DFT results

GGA-PBEsol run on TaS2, Br substituting for S in a sheet, under +1% of biaxial strain in its plane, 1 in 24 (remark: doubtful) finished: electron work function = 5.80 eV
r2SCAN+D3(BJ) run on HfPtS₂Se₂ (Pm) finished: a-axis lattice constant = 5.955 Å, b-axis length = 3.653 Å, lattice parameter c = 6.013 Å, density = 7.561 g/cc, mean distance to the closest neighbouring atom = 2.473 Å, conventional unit-cell parameter β = 90.41 °
r2SCAN+rVV10 run on nickel arsenide (NiAs), (10-10)-oriented film, about 9 Å thick finished: electronic DOS in a window of about ±0.2 eV centered on the Fermi energy = 0.663 states/eV per atom
GGA-PBEsol run on yttrium scandium nitride (Y₂Sc₃N₅) (C2/m), neutral vacancy on the scandium sublattice (VSc) (site 1 of 2), 30-atom cell finished: average outward displacement of the defect's nearest neighbors = 0.225 Å, maximum host-atom displacement = 0.252 Å
r2SCAN+D3(BJ) run on Ti₂Sn₂S₅Se₃ (Pm) finished: electronic DOS in a window of about ±0.4 eV centered on the Fermi energy = 0.198 states/eV per atom
GGA-PBEsol run on delta-Ni2Al3 (P-3m1), (10-10) surface, 3.5 Å film finished: electron work function = 4.35 eV
r²SCAN run on CaLaCd₂ intermetallic, (110)-oriented film, about 11 Å thick, with Y for the outermost Ca finished: electron work function = 3.39 eV
SevenNet-l3i5 (machine-learned potential) run on willemite-II Si₃N₄, neutral lithium in an interstitial position (Liᵢ), 28-atom cell, from the pure elements finished: formation enthalpy = 2.56 eV
GGA-PBE run on NbVW₂ intermetallic (P2/m), rhenium incorporated on the tungsten sublattice (Re_{W}) (next to 4 V and 4 W), 12.5% Re finished: electronic DOS in a window of about ±0.4 eV centered on the Fermi energy = 0.713 states/eV per atom
GGA-PBEsol run on gupeiite (Fe₃Si), (110) slab, 5.9 Å film finished: electron work function = 4.86 eV
PBEsol+D3(BJ) run on Cu₂GeSe₃(010) slab (Cc), 17.9 Å film (remark: doubtful: the gap is so narrow that the bands may be crossed or inverted) finished: calculated band gap = 0.14 eV; vs expt.: bulk Cu2GeSe3 (Cc): band gap = 0.81 eV (300 K, optical absorption edge)
GGA-PBEsol run on wurtzite MgTe(10-10) slab, 4.0 Å film finished: mean distance to the closest neighbouring atom = 2.719 Å, z_max − z_min of the slab's atomic positions = 2.002 Å, minimum distance between any two atoms = 2.719 Å
LAK run on BeSiP₂, (11-20)-oriented film, about 11 Å thick (on the ordered crystal's own axes), with Sb for the outermost P finished: calculated band gap = 0.58 eV
optB88-vdW run on TiSiC₂(11-20) slab (P6₃mc), 6.4 Å film finished: valence band maximum below the vacuum level = 4.42 eV
vdW-DF-cx run on tungsten molybdenum telluride (WMoTe₄) (Pm), 2D form, 2 layers finished: calculated band gap = 0.00 eV
GGA-PBEsol run on Ge3C (P3m1), neutral H interstitial, 36-atom cell finished: electronic DOS in a window of about ±0.4 eV centered on the Fermi energy = 0.211 states/eV per atom